{"formula": "bixbyite diindium trioxide", "case": "substitutional tungsten on the indium site (W(In)) (site 1 of 2), 1 in 16", "xc": "r2SCAN+rVV10", "remark": "doubtful: the moment doesn't fit the electron count, so bands are partly filled on this k-mesh", "calculated max. energy gap near E_F [eV]": 1.691, "calculated energy gap between occupied and unoccupied states [eV]": 0.000, "experimental value": "undoped In2O3 (cubic, Ia-3): band gap 2.8 eV (direct)"}
{"formula": "orthorhombic ordered Mg0.25Zn0.75Se0.75Te0.25", "sg": "Amm2, orthorhombic", "xc": "HSE06", "calculated max. energy gap near E_F [eV]": 2.158, "calculated energy gap between occupied and unoccupied states [eV]": 2.158}
{"formula": "tetragonal ordered Ga0.75Al0.25P", "sg": "I-42m, tetragonal", "xc": "PBEsol", "calculated max. energy gap near E_F [eV]": 1.475, "calculated energy gap between occupied and unoccupied states [eV]": 1.475}
{"formula": "haydeeite (MgH6Cu3O6Cl2)", "case": "neutral copper vacancy (V(Cu)), 36-atom cell", "xc": "HSE06", "remark": "doubtful", "calculated max. energy gap near E_F [eV]": 2.403}
{"formula": "chalcopyrite CuBSe2", "sg": "I-42d", "case": "Ge substituting for Cu, 1 in 10", "xc": "LDA", "calculated max. energy gap near E_F [eV]": 0.789, "calculated energy gap between occupied and unoccupied states [eV]": 0.000}
{"formula": "monoclinic ordered Mg0.4Cd0.2Zn0.4O", "sg": "C2, monoclinic", "xc": "revPBE0", "calculated max. energy gap near E_F [eV]": 3.695, "calculated energy gap between occupied and unoccupied states [eV]": 3.695}
{"formula": "mullite-type Bi2Fe4O9", "case": "substitutional magnesium on the bismuth site (Mg(Bi)), 1 in 4", "xc": "HISS", "remark": "not the ground state; doubtful", "calculated max. energy gap near E_F [eV]": 1.735, "experimental value": "undoped Bi2Fe4O9 (Pbam): band gap 2.1 eV (approximate value)"}
{"formula": "monoclinic ordered Si0.25Ge0.75C", "sg": "Cm, monoclinic", "xc": "HSE06@PBE", "calculated max. energy gap near E_F [eV]": 3.237, "calculated energy gap between occupied and unoccupied states [eV]": 3.237}
{"formula": "monoclinic PbCd5S2Se4", "sg": "Cm, monoclinic", "case": "neutral selenium vacancy (V(Se)) (site 2 of 4), 36-atom cell", "xc": "PBEsol", "calculated max. energy gap near E_F [eV]": 0.766, "calculated energy gap between occupied and unoccupied states [eV]": 0.766}
{"formula": "tetragonal Rb2SeF4Br2", "sg": "I4/mmm, tetragonal", "case": "neutral selenium vacancy (V(Se)), 36-atom cell", "xc": "HSE06", "remark": "doubtful", "calculated max. energy gap near E_F [eV]": 2.495, "calculated energy gap between occupied and unoccupied states [eV]": 2.495}
{"formula": "tetragonal Ba3Hf2O7", "sg": "I4/mmm, tetragonal", "case": "substitutional calcium on the barium site (Ca(Ba)) (9-fold site), 1 in 6", "xc": "HSE06", "calculated max. energy gap near E_F [eV]": 5.201, "calculated energy gap between occupied and unoccupied states [eV]": 5.201}
{"formula": "cubic titanium orthosilicate (TiSiO4)", "sg": "F-43m, cubic", "case": "substitutional niobium on the titanium site (Nb(Ti)), 1 in 4", "xc": "r²SCAN", "calculated max. energy gap near E_F [eV]": 4.329, "calculated energy gap between occupied and unoccupied states [eV]": 0.000}
{"formula": "hexagonal C3S (Ca3SiO5)", "sg": "P63mc, hexagonal", "xc": "DSH", "calculated max. energy gap near E_F [eV]": 6.206, "calculated energy gap between occupied and unoccupied states [eV]": 6.206}
{"formula": "BaSrAg2Te2F2", "sg": "P4mm", "case": "Y substituting for Sr, 1 in 4", "xc": "r2SCAN+SOC", "calculated max. energy gap near E_F [eV]": 1.252, "calculated energy gap between occupied and unoccupied states [eV]": 0.000}
{"formula": "monoclinic dicobalt diphosphate (Co2P2O7)", "sg": "P21/c, monoclinic", "case": "neutral oxygen vacancy (V(O)) (site 3 of 4), 44-atom cell", "xc": "HSE06", "remark": "not the ground state", "calculated max. energy gap near E_F [eV]": 3.894, "calculated energy gap between occupied and unoccupied states [eV]": 3.894, "net spin magnetic moment per cell [μ_B]": 24, "highest spin moment of any atom [μ_B]": 2.729}
{"formula": "rock-salt cadmium monosulfide", "case": "substitutional erbium on the cadmium site (Er(Cd)), 1 in 16", "xc": "HSE06", "calculated max. energy gap near E_F [eV]": 1.185, "calculated energy gap between occupied and unoccupied states [eV]": 0.000, "experimental value": "undoped CdS (P63mc): band gap 2.42 eV"}
{"formula": "monoclinic In5Ga2P4As3", "sg": "Cm, monoclinic", "xc": "HSE06", "calculated max. energy gap near E_F [eV]": 1.044, "calculated energy gap between occupied and unoccupied states [eV]": 1.044}
{"formula": "rhombohedral Ga6AlN7", "sg": "R3m, rhombohedral", "xc": "HSE06", "calculated max. energy gap near E_F [eV]": 3.274, "calculated energy gap between occupied and unoccupied states [eV]": 3.274}
{"formula": "monoclinic barium metaniobate (BaNb2O6)", "sg": "C2/m, monoclinic", "case": "neutral native barium interstitial (Ba(i)), 27-atom cell", "xc": "HSE06", "calculated max. energy gap near E_F [eV]": 2.807, "calculated energy gap between occupied and unoccupied states [eV]": 1.588, "experimental value": "undoped BaNb2O6 (C2221): band gap 3.77 eV (powder, diffuse reflectance)"}
{"formula": "monoclinic stannous sulfide (SnS)", "sg": "P21/m, monoclinic", "case": "substitutional selenium on the sulfur site (Se(S)), 1 in 16", "xc": "DD-r2SCANH", "calculated max. energy gap near E_F [eV]": 0.678, "calculated energy gap between occupied and unoccupied states [eV]": 0.678, "experimental value": "undoped SnS (herzenbergite, Pnma): band gap 1.1 eV (indirect)"}
{"formula": "tetragonal ordered Hf0.5Zr0.5SnS4", "sg": "I-4m2, tetragonal", "case": "neutral native hafnium interstitial (Hf(i)), 24-atom cell", "xc": "LAK", "remark": "doubtful", "calculated max. energy gap near E_F [eV]": 0.352}
{"formula": "wurtzite-stannite CZGeS", "sg": "Pmn21, orthorhombic", "case": "substitutional chlorine on the sulfur site (Cl(S)) (site 1 of 3), 1 in 16", "xc": "PBEsol+D3", "calculated max. energy gap near E_F [eV]": 0.339, "calculated energy gap between occupied and unoccupied states [eV]": 0.000, "experimental value": "undoped Cu2ZnGeS4 (orthorhombic, Pmn21): band gap 2.0 eV"}
{"formula": "orthorhombic Ba3Ti2PbO9", "sg": "Amm2, orthorhombic", "case": "neutral barium vacancy (V(Ba)) (site 1 of 2), 30-atom cell", "xc": "HSE06", "remark": "doubtful: the run may have ended in a false, metastable or unconverged electronic or spin state", "calculated max. energy gap near E_F [eV]": 1.129, "calculated energy gap between occupied and unoccupied states [eV]": 0.000, "net spin magnetic moment per cell [μ_B]": 0.500, "highest spin moment of any atom [μ_B]": 0.220}
{"formula": "WSSe", "sg": "Pmma", "case": "neutral Se interstitial, 24-atom cell", "xc": "HSE06+D3(BJ)", "remark": "doubtful: the cells may differ in a second way, such as a distortion that only some of them made, so their differences needn't come from the stated change", "calculated max. energy gap near E_F [eV]": 1.179, "calculated energy gap between occupied and unoccupied states [eV]": 1.179, "experimental value": "WSSe (P3m1): optical gap 1.9 eV (film, 1 layer, 0 K, photoluminescence)"}
{"formula": "Sr3CaHf4O12", "sg": "Pm", "case": "S substituting for O (site 2 of 8), 1 in 24", "xc": "RS-DDH", "calculated max. energy gap near E_F [eV]": 5.890, "calculated energy gap between occupied and unoccupied states [eV]": 5.890}
{"formula": "tetragonal YBiV2O8", "sg": "I-4m2, tetragonal", "case": "substitutional hydrogen on the oxygen site (H(O)) (site 2 of 2), 12.5% H", "xc": "PBEsol", "remark": "doubtful", "calculated max. energy gap near E_F [eV]": 2.200, "experimental value": "undoped Bi0.5Y0.5VO4 (alloy, I41/amd): band gap 2.7 eV (diffuse reflectance onset)"}
{"formula": "triclinic In2Al5P3As4", "sg": "P1, triclinic", "case": "neutral phosphorus vacancy (V(P)) (next to 1 Al and 3 In), 42-atom cell", "xc": "HSE06", "calculated max. energy gap near E_F [eV]": 0.755, "calculated energy gap between occupied and unoccupied states [eV]": 0.000}
{"formula": "tetragonal ordered BeZnS0.5Te1.5", "sg": "P-4m2, tetragonal", "case": "neutral tellurium antisite on the beryllium site (Te(Be)), 32-atom cell", "xc": "PBEsol", "calculated max. energy gap near E_F [eV]": 0.417, "calculated energy gap between occupied and unoccupied states [eV]": 0.417}
{"formula": "monoclinic RbAuZnS2", "sg": "C2/m, monoclinic", "case": "substitutional selenium on the sulfur site (Se(S)), 1 in 12", "xc": "GW (G0W0@r2SCAN)", "calculated max. energy gap near E_F [eV]": 2.981, "calculated energy gap between occupied and unoccupied states [eV]": 2.981}
{"formula": "Hg3S2F2", "sg": "I213", "case": "O substituting for F, 6.25% O", "xc": "HSE06", "remark": "doubtful: the run may have ended in a false, metastable or unconverged electronic or spin state", "calculated max. energy gap near E_F [eV]": 1.987, "calculated energy gap between occupied and unoccupied states [eV]": 0.000}
{"formula": "scheelite-type SrMoO4", "sg": "I41/a", "xc": "B1WC", "calculated max. energy gap near E_F [eV]": 5.161, "calculated energy gap between occupied and unoccupied states [eV]": 5.161}
{"formula": "β-MoSi2", "sg": "P6222", "case": "Cd substituting for Si, 1 in 18", "xc": "HSE06", "calculated max. energy gap near E_F [eV]": 0.236, "calculated energy gap between occupied and unoccupied states [eV]": 0.000}